Calculated properties

[PET-OMAD-S (machine-learned potential)] Cs2TiCl6 in Fm-3m, +1.6% biaxial strain in the (001) plane: ΔE vs. the undeformed cell = 0.870 meV/atom, mean in-plane stress (negative in compression) = 0.285 GPa
[WC] scandium indium nitride Sc2InN3 in P-3m1, trigonal: theoretical band gap = 0.98 eV
[DFT-PBEsol] cadmium mercury sulfide CdHgS2 in P-4m2, tetragonal: elastic constant C33 = 72.03 GPa, elastic constant C44 = 24.83 GPa, Poisson's ratio from the Hill-averaged bulk and shear moduli = 0.375, polycrystalline longitudinal sound velocity = 3.652 km s⁻¹, transverse sound velocity vt of the polycrystalline aggregate = 1.633 km s⁻¹, θD from elastic constants = 187.2 K
[r2SCAN+rVV10] tungsten ditelluride in R3m, rhombohedral: mean atomic volume = 25.9 Å^3/atom
[DFT-PBEsol] zinc-blende CdTe in F-43m, +1.5% uniaxial strain along [001]: reciprocal of the direction-averaged inverse hole effective mass = 0.129 m₀, G_Hill = 14.10 GPa, Hill Young's modulus EH = 37.97 GPa, ΔE vs. the undeformed cell = 0.575 meV/atom, applied uniaxial stress (σ > 0 for tension) = 0.379 GPa [expt.: unstrained CdTe (F-43m): hole mass = 0.72 mₑ (of the heavy hole), shear modulus = 13.9 GPa (polycrystal), Young's modulus = 37.3 GPa]
[PBEsol+D3(BJ)] mercury zinc sulfide HgZnS2 in P3m1, trigonal: effective mass of electrons = 0.06 m₀
[PET-OMAD-S (machine-learned potential)] cadmium mercury selenide CdHgSe2 in R3m, rhombohedral: lowest Γ-point phonon frequency excluding acoustic modes (imaginary reported as negative) = 25.18 cm-1
[hybrid DFT (HSE06)] rutile tin dioxide in P42/mnm, tetragonal, starting from orthorhombic Pnnm: theoretical band gap = 2.36 eV [expt.: band gap = 3.5 eV (approximate)]
[DFT-PBEsol] scandium aluminum nitride ScAlN2 in R3m, rhombohedral, +0.5% strain applied along the [1-100] axis: G_Hill = 56.86 GPa, Hill Young's modulus EH = 153.0 GPa, ΔE vs. the undeformed cell = 0.170 meV/atom, applied uniaxial stress (σ > 0 for tension) = 0.975 GPa, Poisson's ratio from the Hill-averaged bulk and shear moduli = 0.345
[DFT (r2SCAN)] AuCu3-type LaPd3 (remark: without LO-TO splitting): ω_max(Γ) = 150 cm-1
[PBE+D3] rutile germania in P42/mnm, tetragonal: reciprocal of the direction-averaged inverse hole effective mass = 1.334 m₀
[PBE+D3] potassium lithium bromide KLi3Br4 in Pm-3m, cubic: effective mass of electrons = 0.38 m₀